Computed values

Al4SnSb2Se (space group I-42m), lattice fixed to that of Ga4SnSb2Se
functional: DFT-HSE06
computed electronic band gap: 1.51 eV

B2S2O9 (space group C2), +0.5% (001) biaxial strain
functional: HSE06+D3
computed electronic band gap: 9.28 eV

Hf2ZrNbS8 (space group P3m1), under 2 GPa pressure
functional: HSE06+D3(BJ)
computed electronic band gap: 0.00 eV

ordered Nb2Al0.5Ga0.5 (space group Cmmm)
functional: DFT-r2SCAN
computed electronic band gap: 0.00 eV

SnGeSi6 (space group C2), C2 order
functional: DFT-HSE06
computed electronic band gap: 1.05 eV

Ga2S2Te (space group I41md), -1% (110) biaxial strain
functional: GLLB-SC
computed electronic band gap: 3.52 eV

KCdFBrCl (space group Cm)
functional: LC-ωPBE
computed electronic band gap: 9.97 eV

ZnCN2 (zinc carbodiimide) (space group R-3m), [1-100] axis strained uniaxially by -1%
functional: rev-vdW-DF2
computed electronic band gap: 1.93 eV
lab value: unstrained ZnCN2 (I-42d): band gap 4.32 eV (indirect gap)